Computed values

With HSE06, we obtain for HgBe2S2Se in R3m an atomic volume of 18.5 Å^3/atom.
Calculations on ZrRu2Si in Fm-3m (-1% uniaxial strain along [001]) with r2SCAN yield a calculated density of 9.090 g/cm3, an average distance from each atom to its closest neighbor of 2.672 Å, a shortest Ru–X distance (X in the first shell) of 2.672 Å, a maximum first-shell bond length around ruthenium of 2.672 Å and a mean transverse strain ε$_{trans}$ of 0.251 %.
With LDA+SOC, we obtain for orthorhombic S$_{2}$SeSr$_{4}$Te in No. 65 an atomic volume of 28.8 Å^3/atom.
With HSE06, we obtain for Rb4OBrI in I4mm (remark: doubtful: it includes the strain energy of another functional's geometry) a ΔH$_{f}$ of -1.44 eV atom⁻¹.
Calculations on NaLuTe2 in P-3m1 with BEEF-vdW yield a computed energy band gap of 1.42 eV.
Calculations on MgRhPtAu in Pmmm with PBEsol yield a compression modulus of 180 GPa.
Calculations on tetragonal GeHg$_{2}$P$_{4}$Si in No. 82 with PET-OMat-S (machine-learned potential) yield a ΔH$_{f}$ of -0.02 eV atom⁻¹.
With vdW-DF, we obtain for tetragonal Cd$_{2}$RuZr$_{3}$ in No. 123 (on the lattice of Ti3RuCd2) a density of states N(E) averaged over approximately E$_{F}$ ± 0.2 eV of 0.870 states/eV per atom.
With MS-B86bl, we obtain for orthorhombic Ru$_{5}$Ta in No. 65 a ΔH$_{f}$ of -0.09 eV atom⁻¹.
Calculations on orthorhombic Cd$_{3}$Se$_{2}$Te$_{3}$Zn$_{2}$ in No. 44 with Stillinger-Weber (force field) yield an atomic volume of 29.1 Å^3/atom.
With PBEsol, we obtain for tetragonal AuGeMn$_{2}$ in No. 123 an atomic volume of 13.8 Å^3/atom.
With BEEF-vdW, we obtain for D019 Co$_{3}$W an atomic volume of 11.6 Å^3/atom. As measured, Co3W (P63/mmc) has a volume of 11.69 Å³/atom (diffraction).
With MS2, we obtain for monoclinic HfIn in No. 11 (on the lattice of NbIn) a density of states N(E) averaged over approximately E$_{F}$ ± 0.2 eV of 0.810 states/eV per atom and an avg. Fermi velocity v$_{F}$ of 3.357 10⁵ m/s.
Calculations on orthorhombic Mo$_{3}$TaTi$_{2}$ in No. 35 with EAM (force field) yield a VRH shear modulus G of 75.93 GPa, a Young's modulus (Voigt–Reuss–Hill average) of 200.2 GPa, a Hill-averaged Poisson ratio of 0.319, a v$_{L}$ (polycrystal) of 5.501 km s⁻¹, a transverse sound velocity v$_{t}$ of the polycrystalline aggregate of 2.839 km s⁻¹ and a Debye temperature from elastic wave velocities of 371.1 K.
Calculations on MoTeS4 in P2/m with rVV10 (remark: doubtful: it relaxed to a cell whose proportions differ from the given one's by over 8%) yield a density of states N(E) averaged over approximately E$_{F}$ ± 0.2 eV of 0.510 states/eV per atom, a near-E$_{F}$ spin polarization of -16.30 %, a VRH shear modulus G of 16.57 GPa, a Young's modulus (Voigt–Reuss–Hill average) of 43.45 GPa, a maximum atom-resolved spin moment of 0.552 μB and a Hill-averaged Poisson ratio of 0.311.
With r2SCAN, we obtain for tetragonal PdPtTi$_{2}$ in No. 123 an electron-phonon resistivity at 300 K of 22.1 μΩ-cm.
Calculations on orthorhombic IrTa in No. 62 with r2SCAN yield an electron-phonon resistivity at 300 K of 50.8 μΩ-cm.
Calculations on orthorhombic ordered Cs$_{0.6}$Li$_{0.4}$Br in No. 44 with PBEsol yield a CBM effective mass of 0.32 m0.
Calculations on tetragonal Bi$_{3}$IO$_{4}$ in No. 123 with BEEF-vdW yield a compression modulus of 58 GPa.
Calculations on rhombohedral GaInO$_{4}$Zn in No. 160 (-1% uniaxial strain along [0001]) with PBEsol yield a min. optical phonon freq. at Γ (imag. as negative) of 87.04 cm-1, a mean κ$_{lat}$ (T = 300 K) of 20.23 W/m-K, a basal-plane (⊥ c) lattice thermal conductivity at T = 300 K of 22.20 W/m-K and an isotropic average of the lattice thermal conductivity tensor at 300 K in the absence of isotopic disorder of 20.62 W/m-K.
Calculations on tetragonal Ag$_{2}$CdGeS$_{4}$ in No. 82 (+0.75% biaxial strain in the (001) plane) with HSE06 yield a computed energy band gap of 1.97 eV. As measured, unstrained Ag2CdGeS4 (orthorhombic, Pna2_1, Pna21) has a band gap of 2.32 eV.
With r2SCAN, we obtain for rhombohedral BiCa$_{2}$I in No. 166 a compression modulus of 26 GPa.
Calculations on orthorhombic CdLa$_{3}$Sn$_{2}$Zn in No. 44 with r2SCAN yield a ΔH$_{f}$ of -0.70 eV atom⁻¹.
Calculations on cubic CaMgSi in No. 216 with TPSS yield a ΔH$_{f}$ of -0.36 eV atom⁻¹.